Calculated properties

Task: estimate the r²SCAN+rVV10 result for WMo3S5Se3 (space group #6) (+3% uniaxial strain along [010], other dimensions held).
Answer: calculated direct band gap 1.464 eV

Task: estimate the HSE06@PBE result for yavapaiite-type BaGeP2O8.
Answer: calculated direct band gap 6.483 eV

Q: What does HSE06@PBE give for cubic ZrO2 (space group Fm-3m) (at 4 GPa)?
A: The calculated direct band gap is 5.659 eV.
As measured, ZrO2 (monoclinic, P21/c) at ambient pressure has a smallest direct gap of 5.3 eV (electron energy loss spectroscopy).

Q: What does revPBE+D3(BJ) give for InGaAl4N6 (space group #156) (at 10 GPa)?
A: The calculated direct band gap is 1.676 eV.